PBEsol gives a Bi_Hf center in Ti3HfCN3 (R3m) (1 in 4) an electronic DOS in a window of about ±0.4 eV centered on the Fermi energy of 0.344 states/eV per atom.
LDA predicts that rock-salt TiN (Fm-3m) has an electronic DOS in a window of about ±0.2 eV centered on the Fermi energy of 0.402 states/eV per atom and a mean Fermi velocity ⟨v_F⟩ of 7.310 10⁵ m/s.
r2SCAN predicts that the (100) face of MnP-type IrSi (Pnma) (8.4 Å film) has a work function of 5.1 eV. Measurements on IrSi (Pnma) find a work function of 5.08 eV (photoemission in UHV).
PET-OMAD-S (machine-learned potential) gives ordered SnSe0.5S1.5 (R-3m) an enthalpy of formation of -0.4 eV/atom.